First-principles data

At the optPBE-vdW level, KAuGe2 (space group No. 123) shows a ΔEf of 0.28 eV atom⁻¹.
When Rb3BAs2 (C2/c) at ambient pressure is measured, the volume is 34.62 Å³/atom (diffraction). According to MS0, Rb3BAs2 (space group C2/c) (at 1.5 GPa) has a volume of 33.0 Å^3/atom.
At the DFT (LDA) level, ordered ZnS0.5Te0.5 (space group No. 115) (+1.6% uniaxial strain along [001]) shows a volume of 22.8 Å^3/atom.
According to BLYP, CaVO2H (space group No. 123) (remark: not the ground state; doubtful) has a ΔEf of -2.17 eV atom⁻¹.
According to DFT-PBEsol, MgIr2Ga (space group P4/mmm) (+1.5% biaxial strain in the (100) plane, other dimensions held) (remark: without LO-TO splitting) has a highest optical phonon frequency at Γ of 347 cm⁻¹.
At the r²SCAN+SOC level, InGa2 (space group No. 141) shows a calculated Eg of 0.00 eV.
At the vdW-DF-cx level, tungsten oxide tetrafluoride (WOF4) (space group No. 79) shows a calculated direct band gap of 4.454 eV.
According to BLYP, InZrAg (space group P63/mmc) has a volume of 22.0 Å^3/atom.
In experiments on unstrained CeCuGe (P63/mmc), the volume is 21.28 Å³/atom (diffraction). According to DFT-PBEsol, CeCuGe (space group No. 194) (-1.6% biaxial strain in the (0001) plane) has a volume of 19.5 Å^3/atom.
According to DFT (r2SCAN), PbHgZn2S4 (space group No. 160) has a me* of 0.76 m_e.
At the DFT (r2SCAN) level, PtZn2Cu4 (space group No. 139) shows a density of states N(E) averaged over approximately EF ± 0.2 eV of 0.192 states/eV per atom.
In experiments on LaLuO3 (perovskite, Pnma), the optical gap is 5.6 eV. According to hybrid DFT (HSE06), LaLuO3 (space group R-3) has a calculated direct band gap of 5.821 eV.
According to DFT-PBEsol, Ba2ScO3F (space group No. 129) (on the lattice of Ba2YO3F) has a static k value of 58.0.
At the DFT-PBEsol level, ordered Zr0.75Ti0.25O2 (space group No. 215) (-1.6% biaxial strain in the (001) plane) shows a strain energy per atom of 7.757 meV/atom and a direction-averaged in-plane stress σip (positive for tension) of -7.418 GPa.
According to hybrid DFT (HSE06), AgInGa4S4Se4 (space group No. 111) (+2.25% shear strain between [110] and [001]) has a lowest zone-centre optic mode frequency (negative when imaginary) of 41.02 cm⁻¹.
According to DFT (LDA), BaZrWO6 (space group No. 149) has a me* of 2.01 m_e.
At the DFT (r2SCAN) level, ordered Ba0.5Ca0.5As (space group No. 187) (-2% uniaxial strain along [1-100]) shows a volume of 31.3 Å^3/atom.
At the PET-MAD-S 1.6+D3(BJ) (machine-learned potential) level, Ag2CdSnTe4 (space group No. 121) shows a bulk modulus K of 43 GPa.
According to DFT-PBEsol, CsKO (space group R3m) has a lowest zone-centre optic mode frequency (negative when imaginary) of 83.90 cm⁻¹.
At the MACE-MPA-0+D3(BJ) (machine-learned potential) level, AgAl2S3I (space group No. 8) shows a volume of 24.1 Å^3/atom.
According to rev-vdW-DF2, ordered W0.5Mo0.5Se2 (space group No. 187) has a volume of 20.9 Å^3/atom.
According to hybrid DFT (HSE06), MgCdAg2Sc2Te6 (space group P1) (remark: doubtful: it includes the strain energy of another functional's geometry) has a mixing energy relative to MgAgScTe3 and CdAgScTe3 in the Cm structure of 0.107 meV/atom.
At the DFT (r2SCAN) level, CsGaC2S6 (space group No. 148) shows a calculated direct band gap of 1.176 eV.
According to TM, RbNaMgO2 (space group C2/c) (+1.5% biaxial strain in the (001) plane) has a strain energy per atom of 1.940 meV/atom and a direction-averaged in-plane stress σip (positive for tension) of 1.312 GPa.
At the PET-OMAD-S (machine-learned potential) level, Mg2Zn2Se3Te (space group R3m) shows a stiffness matrix element C44 of 12.21 GPa, a polycrystalline Poisson's ratio ν (Hill average) of 0.356, a longitudinal sound velocity vl (polycrystalline) of 4.001 km/s, a transverse sound velocity vt of the polycrystalline aggregate of 1.889 km/s and a Debye characteristic temperature from elastic data of 214.6 K.
At the r²SCAN+D3(BJ)-ATM level, LiYTe2 (space group No. 141) (remark: doubtful) shows a static k value of 20.5.
According to MACE-MPA-0 (machine-learned potential), wurtzite BeO (space group P63mc) (+2% uniaxial strain along [11-20], other dimensions held) has a strain energy per atom of 3.176 meV/atom and a stress along the uniaxial loading direction (positive for tension) of 7.037 GPa.
At the DFT (LDA) level, Lu2ZrRh (space group No. 123) (remark: doubtful: it includes the strain energy of another functional's geometry) shows a ΔEf of -0.38 eV atom⁻¹.
According to rMS-RPBEl, Ca2Au (space group No. 64) (-0.5% uniaxial strain along [100]) has a density of states N(E) averaged over approximately EF ± 0.2 eV of 0.762 states/eV per atom.
According to hybrid DFT (HSE06), RuPt2Al4 (space group No. 166) has a stiffness matrix element C33 of 312.6 GPa, a stiffness matrix element C44 of 87.45 GPa, a polycrystalline Poisson's ratio ν (Hill average) of 0.275, a longitudinal sound velocity vl (polycrystalline) of 5.702 km/s, a transverse sound velocity vt of the polycrystalline aggregate of 3.175 km/s and a Debye characteristic temperature from elastic data of 426.9 K.
According to DFT (LDA), SrPtWO6 (space group No. 149) has a ΔEf of -2.16 eV atom⁻¹.
According to DFT (r2SCAN), Mo8FeW (space group No. 2) (remark: not the ground state) has a crystal density of 10.88 g/cm^3, an average distance from each atom to its closest neighbor of 2.684 Å, a lattice parameter along the a axis of 5.187 Å, a lattice constant b of 5.187 Å, a c of 6.279 Å and a mean bond length between the Fe site and its 8 nearest neighbours of 2.718 Å.